Calculated properties

PBE+D3(BJ) run on PtSSe [C2/m], -2.4% biaxial strain in the (001) plane finished: volume = 17.7 Å^3/atom
WC run on Ru2PtAgAl [I4mm], +4.5% uniaxial strain along [110] finished: volume = 14.7 Å^3/atom
r2SCAN run on Mg2ScSbO2 [I4/mmm], at 4 GPa finished: volume = 14.5 Å^3/atom
PBE run on CdHgZnS3 [P3m1] finished: volume = 24.3 Å^3/atom
MACE-MPA-0 (machine-learned potential) run on Co3PtTe4 [P2/m] finished: volume = 19.1 Å^3/atom
PET-MAD-S 1.6+D3(BJ) (machine-learned potential) run on BP (boron phosphide) [R-3m] finished: volume = 11.5 Å^3/atom; vs lab value: BP (F-43m): volume 11.68 Å³/atom (diffraction)
LDA run on alpha-Zr [P63/mmc] finished: volume = 21.7 Å^3/atom; vs lab value: volume 23.28 Å³/atom (diffraction)
r2SCAN run on Ni2MnGa [Fm-3m] finished: volume = 12.0 Å^3/atom
PET-OMAD-S (machine-learned potential) run on SiO2 (silica) [Fddd], -0.5% biaxial strain in the (001) plane finished: volume = 13.8 Å^3/atom; vs lab value: unstrained SiO2 (P3221): volume 12.55 Å³/atom (diffraction)
PBE run on In2O3 (indium oxide) [R3m] finished: volume = 14.0 Å^3/atom; vs lab value: In2O3 (R-3c): volume 12.61 Å³/atom (diffraction)
PBE run on rock-salt ZrN [Fm-3m] finished: volume = 12.1 Å^3/atom; vs lab value: volume 11.99 Å³/atom (diffraction)
r2SCAN+D3(BJ) run on wurtzite gallium arsenide finished: volume = 22.6 Å^3/atom; vs lab value: GaAs (F-43m): volume 22.59 Å³/atom (diffraction)
MACE-MPA-0 (machine-learned potential) run on TiGe3O8 [C2/m] finished: volume = 9.9 Å^3/atom
PBEsol run on NaLiSO [P3m1] finished: volume = 16.4 Å^3/atom
PBEsol run on W3MoO12 [Pmm2], -4.5% biaxial strain in the (001) plane finished: volume = 13.6 Å^3/atom
PBEsol run on CuAl2-type chromium diantimonide [I4/mcm], spins alternating (001) planes finished: volume = 18.7 Å^3/atom; vs lab value: CrSb2 (Pnnm): volume 22.59 Å³/atom (diffraction)
r2SCAN run on B2 rhodium aluminide [Pm-3m] finished: volume = 13.4 Å^3/atom
PBEsol run on Ir2PtNi [Pmmm] finished: volume = 13.5 Å^3/atom
r2SCAN run on Ni2NBr [P-6m2] (remark: doubtful) finished: volume = 13.4 Å^3/atom
rev-vdW-DF2 run on B2CSe [P3m1] finished: volume = 11.0 Å^3/atom
PET-OMAD-S (machine-learned potential) run on K2CuSb [Cmcm], +1% biaxial strain in the (001) plane finished: volume = 31.7 Å^3/atom
LDA run on 1T-hafnium diselenide finished: volume = 23.2 Å^3/atom
LDA run on Ga2PSb [P-4m2] finished: volume = 23.6 Å^3/atom
PBE run on LaSi2TaO8 [I-4m2], at 5 GPa finished: volume = 11.8 Å^3/atom
PBEsol run on InVCGe [R3m] finished: volume = 18.6 Å^3/atom
LDA run on Sn8C7Ge [P3m1] finished: volume = 17.1 Å^3/atom
PBE+U run on KTl2NiF6 [C2/m] finished: volume = 18.4 Å^3/atom
PBEsol run on FePtPd6 [P4/mmm] finished: volume = 14.3 Å^3/atom
PET-OMat-S (machine-learned potential) run on TiSiGe [C2/m], +1.2% biaxial strain in the (001) plane finished: volume = 15.6 Å^3/atom
LDA run on TiVW2N2 [C2221] finished: volume = 11.2 Å^3/atom
PBEsol run on ScIn4GaN6 [C2/m], -0.8% biaxial strain in the (001) plane finished: volume = 11.8 Å^3/atom
rigid-ion Morse (force field) run on MgZnSnO4 [Imma], at 1.5 GPa finished: volume = 11.3 Å^3/atom